| crystal | symmetry | case | experimental value | method | remark | result |
|---|---|---|---|---|---|---|
| orthorhombic Y-Ni-In compound Y$_{11}$Ni$_{4}$In$_{9}$ | Cmmm | - | - | DFT (r2SCAN) | - | net magnetization 0.00 μ_B/atom |
| cubic Pb$_{15}$AsSe$_{16}$ | Im-3m | treated as non-magnetic | - | r2SCAN+rVV10 | - | V/N 28.5 Å3/atom |
| orthorhombic strontium zirconium fluoride SrZrF$_{6}$ | Cmme | - | - | DFT (r2SCAN) | - | net magnetization 0.00 μ_B/atom |
| monoclinic Cu$_{2}$SiTe$_{3}$ | Cc | - | Cu2SiTe3 (cubic or tetragonal): density 5.47 g/cm³ (300 K) | r2SCAN+rVV10 | - | crystal density 5.82 g/cm^3; energy relative to competing phases 21 meV/atom; crystal binding energy relative to isolated atoms 3.52 eV/atom |
| Ta3AlB8 | P6/mmm | - | - | DFT (r2SCAN) | - | V/N 9.0 Å3/atom |
| BaGa2B2O7 | Cmcm | - | - | DFT (r2SCAN) | - | crystal density 4.59 g/cm^3; energy relative to competing phases -7 meV/atom; crystal binding energy relative to isolated atoms 5.90 eV/atom |
| Li2BaAu3 | P6/mmm | (21-31) surface | - | r2SCAN+rVV10 | - | specific surface energy 0.75 J/m2 |
| monoclinic magnesium ruthenium tin phosphide Mg$_{31}$Ru$_{32}$SnP$_{32}$ | Cm | - | - | DFT (r2SCAN) | - | formation energy per atom -0.68 eV/atom |
| tetragonal Ca-Zn-Ga compound CaZnGa$_{3}$ | I4mm | (101) surface plane | - | DFT (r2SCAN) | - | specific surface energy 0.97 J/m2 |
| Ba3SrMo4O16 | P1 | - | - | hybrid DFT (HSE06) | - | V/N 16.3 Å3/atom |
| orthorhombic Ti-Ni-Zn compound TiNi$_{6}$Zn$_{5}$ | Cmmm | (100) surface plane, treated as non-magnetic | - | DFT (r2SCAN) | - | specific surface energy 1.95 J/m2 |
| Sr2CaUO6 | P21/c | - | - | r2SCAN+rVV10 | - | V/N 15.1 Å3/atom |
| rhombohedral Al$_{4}$CdAs$_{4}$Se | R3m | - | - | hybrid DFT (HSE06) | - | valence band complexity factor N$_{v}$*K* from HSE06 1.0; minimum effective mass of holes over all directions at the HSE06 level 0.48 m0; HSE06-calculated hole mass m$_{h}$ along the highest-mass direction 2.68 m0; smallest HSE06 direct gap between the top two valence bands near the band edge 0.06 eV; assured N$_{v}$*K* for holes (HSE06) 1.0; assured m*$_{DOS}$,h (HSE06) 0.65 m0 |
| rhombohedral scandium zirconium oxide Sc$_{4}$ZrO | R-3m | - | - | DFT (r2SCAN) | - | formation energy per atom -1.04 eV/atom |
| Sr2SiSe4 | Ama2 | - | - | r2SCAN+rVV10 | - | net magnetization 0.00 μ_B/atom |
| CrB-type CaSi | Cmcm | - | formation enthalpy -99.21 kJ/mol (powder, 298 K, Knudsen effusion mass spectrometry and microbalance) | DFT (r2SCAN) | - | formation energy per atom -0.61 eV/atom |
| NdCoH6 | R-3m | - | - | r2SCAN+rVV10 | - | electron DOS mass 2.22 m0; valence-band DOS effective mass 22.86 m0; minimum energy separation to the next conduction band for states near the CBM 2.67 eV; minimum directional electron effective mass 0.65 m0; electron effective mass in the heaviest direction 0.69 m0; absolute CBM offset between spin channels 0.00 eV |
| tetragonal lanthanum rhodium germanide LaRh$_{2}$Ge$_{2}$ | I4/mmm | - | - | DFT (r2SCAN) | - | bulk elastic modulus 125 GPa |
| orthorhombic Sc$_{4}$AsS$_{2}$ | Cmcm | (130) surface plane | - | r2SCAN+rVV10 | - | work function 3.19 eV |
| C11b NbSi$_{2}$ | - | - | NbSi2 (P6222): formation enthalpy -134.2 kJ/mol | DFT (r2SCAN) | - | formation energy per atom -0.42 eV/atom |
| cubic ordered Mg$_{0.25}$Cd$_{0.75}$Te | P-43m | - | - | DFT (r2SCAN) | - | electronic dielectric permittivity ε$_{el}$ (r2SCAN meta-GGA) 6.69 |
| AgCuZnSnTe4 | I-4 | (213) surface | - | r2SCAN+rVV10 | may be polar | specific surface energy 0.50 J/m2 |
| tetragonal strontium copper tin selenide SrCu$_{2}$SnSe$_{4}$ | I-4 | - | - | the study of doping limits (r2SCAN, against HSE06's band edges) | - | n-type doping limit (E$_{CBM}$ − E$_{F}$) 0.91 eV; p-type doping limit relative to the valence band maximum 0.94 eV; min(n-type doping limit below CBM, p-type doping limit above VBM) 0.91 eV |
| CuIn2PS2 | Cm | - | - | a calculation of effective masses (r2SCAN on HSE06's structure, without spin-orbit coupling) | - | electron DOS mass 0.09 m0; valence-band DOS effective mass 1.40 m0; mean hole effective mass m$_{h}$* 0.64 m0; minimum energy separation to the next conduction band for states near the CBM 2.11 eV; minimum directional electron effective mass 0.09 m0; electron effective mass in the heaviest direction 0.12 m0 |
| GaInO$_{3}$ II | - | - | - | a fit to the RPA's screening (on r2SCAN's bands) | - | reciprocal screening length 1.44 Å⁻¹ |
| triclinic AuSeO$_{3}$ | P-1 | - | - | DFT (r2SCAN) | - | formation energy per atom -0.48 eV/atom |
| orthorhombic nickel indium antimonide Ni$_{9}$InSb$_{2}$ | Cmcm | - | - | DFT (r2SCAN) | - | average formation energy E$_{f}$ for a vacancy set 0.73 eV |
| Mn3CoRu2As3 | Amm2 | (102) surface | - | DFT (r2SCAN) | - | specific surface energy 1.09 J/m2 |
| Be15InSi16As32 | I-4 | - | - | r2SCANh | - | V/N 19.1 Å3/atom |
| beta-Si$_{3}$N$_{4}$ | - | aluminum in an interstitial position | - | DFT (r2SCAN) | with one Si atom pushed out of its site | single-Al insertion potential -1.48 V; relaxation volume of one Al interstitial 8.6 Å^3 |
| tetragonal ordered Ba$_{0.5}$Ca$_{0.5}$HfO$_{3}$ | I4mm | - | - | hybrid DFT (HSE06) | - | calculated electronic band gap 5.30 eV |
| cubic Co$_{10}$GeB$_{3}$ | Fm-3m | single palladium impurity atom | - | DFT (r2SCAN) | - | E$_{sol}$(Pd) 0.14 eV; Pd solution enthalpy at saturation 0.82 eV; change in supercell volume due to one Pd atom 4.8 Å^3 |